DFT results

## CaNb$_{2}$O$_{4}$ (Pbcm)
DFT-r2SCAN results
shear modulus: 88 GPa
elastic modulus (E): 224 GPa

## Ba$_{8}$Ga$_{3}$ (C2/m)
r2SCAN+rVV10 results
shear modulus: 9 GPa
elastic modulus (E): 23 GPa

## CrZr$_{31}$O$_{15}$N$_{33}$ (P1)
DFT-r2SCAN results
shear modulus: 95 GPa
elastic modulus (E): 247 GPa

## chalcopyrite LiGaTe$_{2}$
DFT-r2SCAN results
shear modulus: 15 GPa
elastic modulus (E): 37 GPa

## LiZr3Pd2N (Fd-3m)
DFT-r2SCAN results
shear modulus: 61 GPa
elastic modulus (E): 161 GPa

## ε-Ag3Sn (Pmmn)
DFT-r2SCAN results
shear modulus: 26 GPa
elastic modulus (E): 72 GPa
expt.: Young's modulus 75 GPa (nanoindentation)

## K3Sc4Te8 (P63/mmc)
r2SCAN+rVV10 results
shear modulus: 16 GPa
elastic modulus (E): 41 GPa

## TlGaTe2 (C2)
DFT-r2SCAN results
shear modulus: 9 GPa
elastic modulus (E): 24 GPa

## Bi$_{2}$Pt$_{2}$O$_{7}$ pyrochlore
r2SCAN+rVV10 results
shear modulus: 82 GPa
elastic modulus (E): 217 GPa

## Ho$_{2}$ScHfB$_{8}$ (P6/mmm)
DFT-r2SCAN results
shear modulus: 197 GPa
elastic modulus (E): 443 GPa

## Li$_{2}$Pt$_{2}$In (R$\bar{3}$m)
r2SCAN+rVV10 results
shear modulus: 23 GPa
elastic modulus (E): 64 GPa

## NiCuBi$_{2}$ (P$\bar{3}$m1)
DFT-r2SCAN results
shear modulus: 35 GPa
elastic modulus (E): 93 GPa